{"compound": "ordered Sn0.0625Si0.4375Ge0.5", "space_group": "P1", "system": "neutral silicon vacancy (site 6 of 7), 32-atom cell, from the pure elements", "method": "DFT-PBEsol", "remark": "doubtful: it includes the strain energy of another functional's geometry", "formation energy [eV]": 1.93}
{"compound": "ordered Mg0.5Zn0.5Se", "space_group": "R-3m", "system": "copper dopant on a zinc site, 1 in 7", "method": "DFT-PBEsol", "net spin moment of the cell [μB]": 0.974, "largest spin moment on one atom [μB]": 0.273}
{"compound": "CaF4Mg", "space_group": "P4/mmm", "method": "DFT (LDA)", "remark": "doubtful: it includes the strain energy of another functional's geometry", "energy of mixing from CaF2 and MgF2 in the Fm-3m structure [meV/atom]": 41.98}
{"compound": "IOY", "space_group": "P4/nmm", "method": "MACE-MPA-0+D3(BJ) (machine-learned potential)", "elastic constant C44 [GPa]": 6.35, "Poisson's ratio (Hill average)": 0.243}
{"compound": "SSnTe", "space_group": "P3m1", "system": "atomically thin sheet, 2 layers", "method": "r2SCAN+D3(BJ)", "work function [eV]": 5.02}
{"compound": "Cl2CsIPb", "space_group": "P4/mmm", "method": "rSCAN", "remark": "doubtful: it includes the strain energy of another functional's geometry", "energy of mixing from CsPbCl3 and CsPbI3 in the Pm-3m structure [meV/atom]": 15.19}
{"compound": "Bi2LiNbO6", "space_group": "Pm", "method": "DFT-PBE", "remark": "doubtful: it includes the strain energy of another functional's geometry", "formation energy [eV per atom]": -1.77}
{"compound": "C5Ge2Si", "space_group": "I-42m", "method": "PET-OMat-S (machine-learned potential)", "formation energy [eV per atom]": 0.43}
{"compound": "BiCa8O2Sb3", "space_group": "Amm2", "method": "DFT-PBE", "hole mass (harmonic mean over directions) [m_e]": 0.238, "energy of mixing from Ca4Sb2O and Ca4Bi2O in the I4/mmm structure [meV/atom]": 0.352}
{"compound": "IrCoGeSi", "space_group": "P21", "method": "DFT-PBE", "lattice constant a [Å]": 4.705, "lattice constant b [Å]": 4.646, "lattice constant c [Å]": 4.780, "density [g/cm³]": 11.19, "mean distance to the nearest neighbour [Å]": 2.390, "β of the conventional cell [°]": 90.83}
{"compound": "α-GeSe", "system": "atomically thin sheet, 2 layers", "method": "DFT-PBE", "ionization potential [eV]": 4.46, "lab value": "GeSe (orthorhombic layered, Pnma): ionisation energy 5.48 eV (XPS)"}
{"compound": "MgYAg", "space_group": "P31m", "system": "Ca substituting for Y, 1 in 9", "method": "r2SCAN+D3(BJ)-ATM", "density of states within about 0.4 eV of the Fermi level [states/eV per atom]": 0.779}
{"compound": "BiSb3Te6", "space_group": "P1", "system": "neutral Te vacancy (site 5 of 6), 30-atom cell, from the pure elements", "method": "DFT (LDA)", "remark": "doubtful: it includes the strain energy of another functional's geometry", "formation energy [eV]": 1.63}
{"compound": "CdInLiNi", "space_group": "F-43m", "system": "(110) surface, 6.8 Å film", "method": "PW91", "remark": "doubtful: it includes the strain energy of another functional's geometry", "surface energy [J/m²]": 0.98}
{"compound": "COZr2", "space_group": "R-3m", "method": "DFT-PBE", "density of states within about 0.2 eV of the Fermi level [states/eV per atom]": 0.298, "mean Fermi velocity [10⁵ m/s]": 6.549}
{"compound": "Al2GaP3", "space_group": "P3m1", "method": "DFT-PBE", "lattice constant a [Å]": 3.894, "lattice constant c [Å]": 9.532}
{"compound": "AlAsInSb", "space_group": "P3m1", "system": "(11-20) surface, 10.8 Å film", "method": "DFT-PBEsol", "electron affinity [eV]": 4.09}
{"compound": "Sn", "space_group": "Fm-3m", "system": "(110) surface, 6.8 Å film", "method": "DFT-PBE", "surface energy [J/m²]": 0.22, "lab value": "Sn (I41/amd): mean surface energy 0.673 J/m² (at melting point, in vacuum, zero creep)"}
{"compound": "Si2GeN4", "space_group": "P21/m", "system": "O substituting for N (site 2 of 4), 1 in 16", "method": "RPBE", "calculated widest gap near the Fermi level [eV]": 1.937, "calculated gap between filled and empty levels [eV]": 0.144}
{"compound": "TiV2TaO8", "space_group": "Pm", "method": "DFT (r2SCAN)", "density of states within about 0.4 eV of the Fermi level [states/eV per atom]": 0.264, "spin polarisation near the Fermi level [%]": 99.92, "largest spin moment on one atom [μB]": 1.496}
{"compound": "ordered AlAs0.5Sb0.5", "space_group": "R3m", "system": "(11-20) surface, 6.3 Å film", "method": "optB88-vdW", "remark": "doubtful: it includes the strain energy of another functional's geometry", "surface energy [J/m²]": 0.76}
{"compound": "CHfNTi", "space_group": "R-3m", "system": "(11-20) surface, 6.3 Å film", "method": "DFT-PBEsol", "work function [eV]": 3.43}
{"compound": "WMo6", "space_group": "R-3", "method": "SevenNet-0 (machine-learned potential)", "volume [Å³ per atom]": 16.0}
{"compound": "As2In3P", "space_group": "P3m1", "system": "(11-20) surface, 4.3 Å film", "method": "DFT-PBE", "ionization potential [eV]": 5.20}
{"compound": "MoTaW", "space_group": "Fmm2", "system": "(100) surface, 7.9 Å film", "method": "DFT-PBE", "work function [eV]": 4.06}
{"compound": "AlAs3GaIn", "space_group": "Imm2", "method": "PBEsol+D3", "mean electron effective mass [electron masses]": 0.04}
{"compound": "Mo2Si6Ti", "space_group": "C222", "method": "DFT-PBE", "volume [Å³ per atom]": 13.7}
{"compound": "NSc", "space_group": "R-3m", "system": "under +2% of biaxial strain in the (111) plane", "method": "DFT-PBE", "lattice constant a [Å]": 3.259, "lattice constant c [Å]": 7.741}
{"compound": "HfS4V", "space_group": "P2/m", "system": "atomically thin sheet, 1 layer", "method": "DFT (LDA)", "remark": "doubtful: it includes the strain energy of another functional's geometry", "formation energy [eV per atom]": -1.21}
{"compound": "In2CS", "space_group": "P3m1", "system": "Sn substituting for In (4-fold site), under +1% of biaxial strain in the (0001) plane (on the ordered crystal's own axes), 25% Sn", "method": "MS2", "remark": "doubtful: the moment doesn't fit the electron count, so bands are partly filled on this k-mesh", "net spin moment of the cell [μB]": 0.684, "largest spin moment on one atom [μB]": 0.134}
{"compound": "S4SnZr", "space_group": "Imma", "system": "(110) surface, 5.1 Å film", "method": "DFT-PBE", "calculated band gap [eV]": 1.00}
{"compound": "AlAs2GaIn4P4", "space_group": "P2", "system": "silicon dopant on an arsenic site, 1 in 4", "method": "MACE-MPA-0 (machine-learned potential)", "substitution energy [eV]": 1.25}